Calculated properties

PBEsol run on ZnSe (space group P6_3/mmc, #194) (remark: without LO-TO splitting) finished: ω_max(Γ) = 192 cm-1; vs experiment: ZnSe (zincblende, F-43m): highest zone-centre phonon = 207 cm⁻¹ (Raman scattering)
MS2 run on rock-salt LaTe (space group Fm-3m, #225) finished: electronic density of states near the Fermi level (within about 0.2 eV) = 0.641 states/eV per atom, mean carrier speed at the Fermi energy = 7.061 10⁵ m/s
PBEsol run on YSc2InN4 (space group Cmmm, #65) finished: Debye temperature ΘD from the average sound velocity = 643.1 K
PBEsol run on Pt, (001) plane strained biaxially by -3% finished: resistivity ρ at 300 K = 8.0 micro-ohm cm; vs experiment: unstrained Pt (Fm-3m): resistivity = 9.8 μΩ cm (annealed)
r²SCAN+SOC run on WMoNSi (space group Pmm2) finished: E_f = -0.11 eV atom⁻¹
PBEsol run on rock-salt TiC finished: lattice parameter along the a axis = 4.293 Å, density = 5.028 g/cc, average nearest-neighbor distance = 2.146 Å, min. C–1NN distance = 2.146 Å, largest C–ligand distance in the first coordination shell = 2.146 Å; vs experiment: a = 4.319 Å (NaCl type), density = 4.93 g/cm³ (cubic, 293 K)
PBEsol run on PdRh3 (space group Pm-3m, #221) finished: bulk modulus B = 271 GPa
r2SCAN run on B2NP (space group P3m1), at 4.5 GPa finished: calculated band gap = 0.52 eV
PBEsol run on AuGa2 (space group Fm-3m) finished: electronic density of states near the Fermi level (within about 0.4 eV) = 0.305 states/eV per atom, orientationally averaged unscreened plasma frequency = 7.641 eV, (ρλ)_avg over directions = 10.23 10⁻¹⁶ Ω m²
GW (G₀W₀@LDA) run on marcasite FeS2 (space group Pnnm), at 10 GPa (remark: doubtful: the step to a band edge, which was taken from another method's bands, may not hold here) finished: calculated band gap = 0.65 eV
r2SCAN run on Ti2CuAg (space group P4/mmm, #123) finished: volume per atom = 15.4 Å³ per atom
PET-OMat-S (machine-learned potential) run on B2 MgAu (space group Pm-3m, #221), uniaxial strain ∥ [001]: -2.4% (remark: without LO-TO splitting) finished: ω_max(Γ) = 192 cm-1
PBEsol run on IrSn2 (space group Fm-3m, #225) (remark: doubtful) finished: mean carrier speed at the Fermi energy = 7.583 10⁵ m/s
r²SCANh run on SrS (space group Fm-3m), on the lattice of BaS finished: calculated minimum direct band gap = 4.072 eV; vs experiment: unstrained SrS (NaCl type, Fm-3m): smallest direct gap = 4.83 eV (single crystal, 2 K, direct gap at X point)
PBE+D3 run on MgHgS2 (space group P-4m2, #115), (001) plane strained biaxially by +2% finished: me* = 0.16 m_0
PBE run on antifluorite Na2Te, uniaxial strain ∥ [001]: -3% finished: volume per atom = 32.3 Å³ per atom; vs experiment: unstrained Na2Te (Fm-3m): volume = 32.60 Å³/atom (diffraction)
PBEsol run on GaP finished: hole effective mass (harmonic mean over directions) = 0.207 m_0, isotropic shear modulus μ (Hill approximation) = 53.11 GPa, E_Hill = 132.1 GPa, C11 = 135.3 GPa, C12 = 61.08 GPa; vs experiment: hole mass = 0.67 m_e (sphalerite), shear modulus = 55.3 GPa (isotropic average of measured elastic constants), Young's modulus = 139 GPa (polycrystal, 298 K), C11 = 140.5 GPa (cubic), C12 = 62.53 GPa (single crystal, 300 K)
LDA run on NiAs-type NiTe (space group P6_3/mmc, #194) finished: volume per atom = 17.5 Å³ per atom; vs experiment: volume = 18.45 Å³/atom (diffraction)
PBEsol run on rutile-type ZnF2, (001) biaxial strain, ε∥ = +3%, ε⊥ = 0 finished: E_strain = 11.29 meV per atom, mean biaxial stress (tension positive) = 5.450 GPa
PBEsol run on bcc Na finished: bulk modulus B = 8 GPa; vs experiment: bulk modulus = 6.4 GPa (bcc)
PBE run on MoRuCo2 (space group P4/mmm, #123), lattice parameters set to TaRuCo2 values finished: calculated band gap = 0.00 eV
PBEsol run on Sc2InN3 (space group P-3m1) finished: wavenumber of the lowest-lying optical phonon at the Brillouin zone centre (negative if imaginary) = 119.5 cm-1, average high-frequency dielectric constant = 9.550, directionally averaged lattice thermal conductivity κL at room temperature = 11.97 W m-1 K-1, lattice thermal conductivity perpendicular to the c axis at room temperature = 13.54 W m-1 K-1, κph ∥ c at room temperature = 8.825 W m-1 K-1, average κL at room temperature (isotopically pure) = 11.98 W m-1 K-1
PBEsol run on BN (space group F-43m, #216) finished: lattice parameter along the a axis = 3.607 Å, density = 3.512 g/cc, average nearest-neighbor distance = 1.562 Å, min. N–1NN distance = 1.562 Å, largest N–ligand distance in the first coordination shell = 1.562 Å; vs experiment: a = 3.62 Å (cubic), density = 3.49 g/cm³ (zincblende, ceramic, sintered compact)
r2SCAN run on alpha-Sn, uniaxial strain ∥ [111]: -2% finished: electronic density of states near the Fermi level (within about 0.2 eV) = 0.033 states/eV per atom, E_strain = 3.270 meV per atom, σ (uniaxial, tension positive) = -1.438 GPa
PBEsol run on L12 ScAl3 finished: volume per atom = 16.9 Å³ per atom
PBEsol run on NaInO2 (space group R-3m, #166), uniaxial strain ∥ [0001]: +1% finished: E_strain = 0.401 meV per atom, σ (uniaxial, tension positive) = 1.306 GPa
PET-MAD-S 1.6 (machine-learned potential) run on HfSiC2 (space group P3m1, #156) finished: volume per atom = 13.1 Å³ per atom
LDA run on CsCl-type ScRu finished: electronic density of states near the Fermi level (within about 0.2 eV) = 0.864 states/eV per atom, mean carrier speed at the Fermi energy = 5.492 10⁵ m/s, isotropic shear modulus μ (Hill approximation) = 61.47 GPa, E_Hill = 164.7 GPa, C11 = 283.1 GPa, C12 = 115.9 GPa; vs experiment: Young's modulus = 155 GPa (B2)
PBEsol run on MgSe (space group Cmc2_1, #36) finished: volume per atom = 26.1 Å³ per atom
PBE run on PtBi (space group P6_3/mmc, #194), lattice parameters set to PtSn values finished: electronic density of states near the Fermi level (within about 0.2 eV) = 0.438 states/eV per atom
PBEsol run on TaAl (space group P-3m1, #164) finished: density = 10.20 g/cc, average nearest-neighbor distance = 2.812 Å, lattice parameter along the a axis = 2.898 Å, cell parameter along the c axis = 9.309 Å, Ta-site bond length averaged over the 12 nearest neighbours = 2.910 Å
PBEsol run on T2-MgAl2C2, uniaxial strain ∥ [11-20]: +2% finished: lattice parameter along the a axis = 3.374 Å, cell parameter along the c axis = 5.760 Å, density = 2.953 g/cc, average nearest-neighbor distance = 2.093 Å, min. Mg–1NN distance = 2.440 Å, largest Mg–ligand distance in the first coordination shell = 2.819 Å; vs experiment: unstrained MgAl2C2 (P-3m1): a = 3.377 Å